Simulation summary

Fe4Co5 intermetallic in I4/mmm by DFT-PBEsol → speed of sound (shear waves, polycrystal) 3.056 km s⁻¹, Debye temperature derived from elastic moduli 461.4 K
BiTe3 (bismuth telluride) in P4/mmm by N12 (remark: doubtful) → density of electronic states g(E) within roughly 0.2 eV on either side of the Fermi level 0.573 states/eV per atom
Ba2MgO3 (barium magnesium oxide) in P-3m1 by MACE-MPA-0 (machine-learned potential) (remark: doubtful: the cell is unstable against strain in DFT) → stiffness matrix element C11 69.77 GPa, stiffness matrix element C12 95.84 GPa, stiffness matrix element C13 47.26 GPa, stiffness matrix element C33 144.3 GPa, stiffness matrix element C44 41.90 GPa
BaAl2Se2Te2 in Cccm by DFT-r2SCAN → mean atomic volume 33.0 Å³/atom
In2GaAl3Sb6 (indium gallium aluminum antimonide) in C222 by PET-MAD-S 1.6 (machine-learned potential) → formation energy per atom -0.24 eV per atom
Mo2Al in Fmmm by PET-MAD-S 1.6 (machine-learned potential) (remark: without LO-TO splitting) → highest-frequency Γ mode without LO–TO splitting 331 cm⁻¹
YScO3 (yttrium scandium oxide) in P63/mmc by r2SCAN+D3(BJ) → static dielectric constant 19.8 [observed: YScO3 (amorphous): static permittivity 17 (film)]
ScAgS2 (scandium silver sulfide) in R-3m by optB86b-vdW → mh* (harmonic average over directions) 0.452 mₑ
Bi2Te2S in C2/m by DFT (LDA) → mean atomic volume 30.2 Å³/atom [observed: Bi2Te2S (R-3m): volume 32.29 Å³/atom (diffraction)]
ScAg2Al3 intermetallic in P6/mmm, in the ScCu2Al3 lattice by DFT-r2SCAN → density of electronic states g(E) within roughly 0.2 eV on either side of the Fermi level 0.251 states/eV per atom
Sc4TiVNi6 in C2/m by DFT-r2SCAN → theoretical density 5.904 g cm⁻³, average nearest-neighbor distance 2.487 angstrom, a-axis lattice constant 8.413 angstrom, cell length b 6.128 angstrom, unit-cell parameter c 7.198 angstrom, β angle of the conventional unit cell 107.0 degrees
wurtzite GaP in P63mc, at 1.5 GPa by DFT-r2SCAN → wavenumber of the lowest-lying optical phonon at the Brillouin zone centre (negative if imaginary) 80.36 cm⁻¹, average high-frequency dielectric constant 9.125, directionally averaged long-wavelength refractive index 3.021 [observed: GaP (F-43m) at ambient pressure: electronic permittivity 9.091, refractive index 3.3495 (at 600 nm, minimum deviation in a prism)]